DFT results

Q: What does GGA-PBEsol give for the (11-20) surface of TiVN [P3m1] (4.3 Å film)?
A: The density of electronic states g(E) within roughly 0.2 eV on either side of the Fermi level is 0.844 states/eV per atom.

Q: What does SG4 give for orthorhombic TiRuPtSn [Imm2]?
A: The mean atomic volume is 16 Å3/atom.

Q: What does r2SCAN+SOC give for the (001) surface plane of marcasite-type RuN2 (4.0 Å thick film)?
A: The density of electronic states g(E) within roughly 0.2 eV on either side of the Fermi level is 0.480 states/eV per atom.

Q: What does PET-OMAD-S (machine-learned potential) give for a Hf dopant on a Zr site in C15 ZrCo2 (substitution level 1/8)?
A: The energy of substitution is -0.1 eV.

Q: What does r²SCAN give for a neutral C monovacancy (next to 1 Nb, 3 Ta and 2 V) in tetragonal VTa2NbC4 [I-4m2] (32-atom simulation cell)?
A: The density of electronic states g(E) within roughly 0.4 eV on either side of the Fermi level is 0.426 states/eV per atom.

Task: estimate the GGA-PBEsol result for NbGa5Se9 [P1] (close pair).
Answer: theoretical largest eigenvalue gap in the neighborhood of the Fermi level 0.504 eV and theoretical E_LUMO − E_HOMO 0.504 eV

Task: estimate the GGA-PBEsol result for hexagonal ZrFe6Ge6 [P6/mmm] (remark: not the ground state).
Answer: density of electronic states g(E) within roughly 0.4 eV on either side of the Fermi level 0.989 states/eV per atom, spin polarization near the Fermi level -38.96 % and largest atomic spin magnetic moment 1.367 μ_B
As measured, it has an ordered moment of 1.96 μB (for Fe, 2 K, powder neutron diffraction).

Q: What does WC give for Cr substituting for Nb in Nb2O5 [C2/m] (1 in 8)?
A: The net spin magnetic moment per cell is 1 μ_B and the largest atomic spin magnetic moment is 0.855 μ_B.

Task: estimate the r2SCAN0 result for an As dopant on a S site in tetragonal SnS2 [I4_1/amd] (substitution level 1/16).
Answer: theoretical largest eigenvalue gap in the neighborhood of the Fermi level 0.395 eV, theoretical E_LUMO − E_HOMO 0.000 eV and largest atomic spin magnetic moment 0.311 μ_B
In experiments on undoped SnS2 (P-3m1), the band gap is 2.28 eV (single crystal, 300 K, indirect, XPS and IPES).

Q: What does GW (G0W0@r2SCAN) give for trigonal Ga3PAs2 [P3m1]?
A: The theoretical largest eigenvalue gap in the neighborhood of the Fermi level is 1.727 eV and the theoretical E_LUMO − E_HOMO is 1.727 eV.

Q: What does r2SCAN+D3(BJ) give for an In dopant on a Zn site in cubic Ti2PdZn [F-43m] (substitution level 1/8)?
A: The density of electronic states g(E) within roughly 0.4 eV on either side of the Fermi level is 0.705 states/eV per atom, the spin polarization near the Fermi level is 56.99 %, the net spin magnetic moment per cell is 19.54 μ_B and the largest atomic spin magnetic moment is 1.261 μ_B.

Q: What does PET-OMat-S (machine-learned potential) give for hexagonal Hf3Ir2CuAl3 [P-62m]?
A: The Hill-averaged shear modulus G_H is 73.26 GPa, the Young's modulus E in the Hill approximation is 189.1 GPa, the elastic modulus C11 is 247.3 GPa, the elastic modulus C12 is 96.37 GPa, the elastic modulus C13 is 125.3 GPa and the elastic modulus C33 is 173.8 GPa.

Q: What does MACE-MPA-0 (machine-learned potential) give for a Se dopant on an O site (site 1 of 4) in modified spinel Zn2SiO4 (substitution level 1/16)?
A: The energy of substitution is 5.9 eV.

Q: What does PET-MAD-S 1.6 (machine-learned potential) give for orthorhombic Ba2Ag4Sn3Ge [Amm2]?
A: The mean atomic volume is 26 Å3/atom.

Task: estimate the GGA-PBEsol result for Y2SiGeO7 [P43].
Answer: effective mass of electrons 0.52 mₑ

Task: estimate the GGA-PBEsol result for tetragonal Rb2HgGeSe4 [I-4].
Answer: lowest q = 0 optical phonon frequency ν_opt (minus sign if imaginary) 16.00 cm^-1

Q: What does SCAN give for monoclinic Cs3KNa2As2 [C2/m] (remark: doubtful: it includes the strain energy of another functional's geometry)?
A: The formation energy from the elements is -0.4 eV/atom.

Task: estimate the HISS result for neutral antisite Ag on the Bi sublattice in tetragonal Pd6AgBi [P4/mmm] (32-atom simulation cell).
Answer: density of electronic states g(E) within roughly 0.4 eV on either side of the Fermi level 0.510 states/eV per atom

Q: What does MACE-MPA-0 (machine-learned potential) give for a Zr dopant on a La site in cubic La3Se4 [I-43d] (substitution level 1/12)?
A: The energy of substitution is 2.8 eV.

Q: What does r²SCAN give for hexagonal YPd6Ga4 [P-6m2]?
A: The lattice parameter a is 7.285 Å and the c-axis lattice parameter is 3.877 Å.

Task: estimate the N12-SX result for a neutral O monovacancy in trigonal CrCdO6I [P312] (27-atom simulation cell) (remark: not the ground state).
Answer: theoretical largest eigenvalue gap in the neighborhood of the Fermi level 2.086 eV, theoretical E_LUMO − E_HOMO 2.086 eV, net spin magnetic moment per cell 9 μ_B and largest atomic spin magnetic moment 2.714 μ_B

Task: estimate the LDA result for hexagonal CaPtO3 [P6_322] (remark: doubtful).
Answer: effective mass of electrons 1.75 mₑ

Q: What does r²SCAN give for HfWO5 [Pm]?
A: The lattice parameter a is 6.405 Å, the lattice constant b is 3.775 Å and the c-axis lattice parameter is 7.417 Å.

Task: estimate the PBEsol+DMFT result for triclinic Fe10CoNi [P-1].
Answer: max. long-lived d moment (PM state) 2.039 μ_B and max. d-shell μ_inst 2.483 μ_B